At the r²SCAN level, Hf3Mn2Pd (P4/mmm) shows a calculated E_gap of 0.00 eV.
At the HSEsol level, monoclinic C8H7SbTe2 (P2_1) shows a calculated E_gap of 1.05 eV.
At the PBEsol level, tetragonal Mn2BaPSb (I4mm) (no spin) shows a calculated E_gap of 0.00 eV.
According to PBEsol, tetragonal Rh4TiHf5 (P4/mmm) has a calculated E_gap of 0.00 eV.
According to SCAN, monoclinic Ga2In3Sb5 (C2) has a calculated E_gap of 0.00 eV.
At the optPBE-vdW level, monoclinic Cu4SrBa3O8 (Cm) (+1% biaxial strain in the (010) plane) shows a calculated E_gap of 0.00 eV.
At the OFR2 level, monoclinic Ta2PtS4Se2 (C2/m) (+1.2% uniaxial strain along [010]) shows a calculated E_gap of 0.00 eV.
According to r²SCAN+D3(BJ), orthorhombic C2H10N2O5 (P2_12_12) (+2.4% biaxial strain in the (100) plane) has a calculated E_gap of 3.81 eV.
According to revTPSS, tetragonal Sr4PBiO (I4mm) has a calculated E_gap of 1.11 eV.
According to HSE06, hexagonal AlAuSc (P-62c) (-1.6% biaxial strain in the (10-10) plane) has a calculated E_gap of 0.00 eV.
According to PBEsol, cubic Bi2Ge2O7 (Fd-3m) has a calculated E_gap of 2.28 eV.
According to HSE06, monoclinic TaSnO3 (C2) (+1.6% biaxial strain in the (100) plane, other dimensions held) has a calculated E_gap of 0.00 eV.
According to HSE06, hexagonal MoZnN2 (P6_3/mmc) has a calculated E_gap of 0.99 eV.
At the PBEsol level, MgAu2Ga (P63/mmc) (+1% biaxial strain in the (11-20) plane) shows a calculated E_gap of 0.00 eV.
According to r²SCAN, orthorhombic Ga3CoTi4 (Pmm2) has a calculated E_gap of 0.00 eV.
At the r²SCAN+rVV10 level, monoclinic VHfSe3Te (Pm) shows a calculated E_gap of 0.00 eV.
At the PBEsol level, hexagonal PdBaO3 (P6_3/mmc) shows a calculated E_gap of 1.38 eV.
At the HSE06 level, tetragonal Ni3RuY4 (I4/mmm) (I4/mmm order with 42% unlike pairs) shows a calculated E_gap of 0.00 eV.
According to TM, monoclinic Ta2Ti3N4 (C2/m) (at 4 GPa) has a calculated E_gap of 0.00 eV.
At the r²SCAN level, monoclinic Zr3HfSi8 (Cm) (Imm2 order) shows a calculated E_gap of 0.00 eV.
According to r²SCAN, rhombohedral Al6C3N2 (R-3m) (at 3 GPa) has a calculated E_gap of 0.00 eV.
At the HSE06 level, orthorhombic GaY3O6 (Cmc2_1) shows a calculated E_gap of 5.41 eV. In the lab, it shows a band gap of 5.49 eV (powder, UV-visible absorption).
According to r²SCAN, Lu2SnTe (I-42d) (on the lattice of In2SnTe) has a calculated E_gap of 0.47 eV.
According to PBEsol+DMFT, orthorhombic Ru2La2MgLiSi4 (C222) (-1.5% biaxial strain in the (001) plane) has a calculated E_gap of 0.00 eV.
According to GLLB-SC, ZnS (P3m1) (-2.4% biaxial strain in the (11-20) plane, other dimensions held) has a calculated E_gap of 3.88 eV. Experimentally, unstrained ZnS (zincblende, F-43m) has a band gap of 3.8 eV (direct).
According to LDA, rhombohedral HfTiCN (R3m) has a calculated E_gap of 0.00 eV.
According to HSE06, rhombohedral AuCa2O2I (R-3m) (+1.5% biaxial strain in the (10-10) plane) has a calculated E_gap of 2.76 eV.
At the HSE06 level, monoclinic Nb2Se (C2/m) shows a calculated E_gap of 0.00 eV.
According to r²SCAN+D4, AsO2 (Pmna) has a calculated E_gap of 0.00 eV.
At the HSE06 level, rhombohedral Al3GaNb2 (R-3m) shows a calculated E_gap of 0.00 eV.
At the HSE06 level, monoclinic Mo2HfS8 (C2/m) shows a calculated E_gap of 0.00 eV.
According to LDA, trigonal AlBNSb (P3m1) (at 4 GPa) has a calculated E_gap of 0.00 eV.